DFT results

SSeSn2Te2 [P3m1] by PBE (remark: doubtful: it includes the strain energy of another functional's geometry) → E_form -0.15 eV atom⁻¹
Mo [Im-3m] by LDA → cell volume per atom 15.2 Å³/atom [measured: volume 15.57 Å³/atom (diffraction)]
rubidium bromide [Pm-3m], (001) biaxial strain, ε = -1% by LDA → strain-induced change in total energy 0.994 meV/atom, mean in-plane normal stress in the tension-positive convention -0.516 GPa
CaNi2Si2 [I4/mmm], at 6 GPa by PBE → electronic DOS in a window of about ±0.2 eV centered on the Fermi energy 0.593 states/eV per atom
HgZn3S3Se [P3m1] by Stillinger-Weber (force field) → second-order elastic constant C44 26.64 GPa
BiSbSeTe2, 2D form, biaxial strain ε∥ = -1.5% by PBE → calculated Eg 0.82 eV
Ga3AlP4 [Pmm2], +2.25% shear strain between [100] and [010] by PBEsol → ε(0) 12.2
AlInO3 [R3m], -3% biaxial (11-20) strain at constant perpendicular cell length by r²SCAN+rVV10 → calculated Eg 3.30 eV